Calculated properties

- SnO2 in Fd-3m: rigid-ion Morse (force field) volume 29.0 Å^3/atom [measured: SnO2 (P42/mnm): volume 11.92 Å³/atom (diffraction)]
- PbSnNb2O6 in P4/mmm: GGA-PBEsol volume 13.1 Å^3/atom
- Zr6VTe2 in P-62m: GGA-PBE volume 21.8 Å^3/atom
- La2TiRuO6 in P4/mmm: CHGNet 0.3.0 (machine-learned potential) volume 12.6 Å^3/atom
- SrAg4CdO4 in C2: MACE-MPA-0 (machine-learned potential) volume 19.2 Å^3/atom
- TiSi2TaC4 in P3m1, +0.8% biaxial strain in the (11-20) plane: PET-OMAD-S (machine-learned potential) volume 12.1 Å^3/atom
- Cd4S3Se in P3m1: Stillinger-Weber (force field) volume 25.5 Å^3/atom
- FePt4Co3 in P-4m2, (001) plane strained biaxially by -0.75%: MACE-MPA-0 (machine-learned potential) volume 13.6 Å^3/atom
- Ca2OsH6 in Fm-3m, (110) plane strained biaxially by +1%: GGA-PBEsol volume 10.3 Å^3/atom
- BiS2 in C2/m: GGA-PBEsol volume 23.2 Å^3/atom
- InGaPSb in P3m1: LDA volume 26.5 Å^3/atom
- CoGe2 in Cmce: r²SCAN volume 14.1 Å^3/atom
- GaAl7N8 in Pmm2: PET-MAD-S 1.6 (machine-learned potential) volume 10.6 Å^3/atom
- ScGa2AlN4 in P3m1, (0001) plane strained biaxially by +3.6%: GGA-PBE volume 12.7 Å^3/atom
- W3MoS5Se3 in Pm, at 4 GPa: GFN1-xTB (tight binding) volume 16.8 Å^3/atom
- Mg2PCl in P-6m2: r²SCAN volume 22.5 Å^3/atom